DFT results

Co₄W₂K₃As₆ in #119
functional: r2SCAN
maximum local moment m_max: 1.48 μB
μ_0M_s: 0.00 T
magnitude of the spin polarization at the Fermi level: 0.0 %
E(lowest non-FM order) − E(FM): -9 meV per magnetic atom

Cr₂Te₂BrCl in #25
functional: r2SCAN+rVV10
remark: the magnetic order is undecided
maximum local moment m_max: 3.04 μB
μ_0M_s: 0.47 T
magnitude of the spin polarization at the Fermi level: 67 %
E(lowest non-FM order) − E(FM): 1 meV per magnetic atom

MnBa₂TeO₆ in #225
functional: r2SCAN+U
maximum local moment m_max: 4.22 μB
μ_0M_s: 0.00 T
E(lowest non-FM order) − E(FM): -31 meV per magnetic atom
measured: ordered moment 4.34 μB (for Mn, 2.1 K, neutron powder diffraction)

Al₁₀Hg₂Mn₇ in #129
functional: r2SCAN
maximum local moment m_max: 3.19 μB
μ_0M_s: 0.00 T
magnitude of the spin polarization at the Fermi level: 0.0 %
E(lowest non-FM order) − E(FM): -34.8 meV per magnetic atom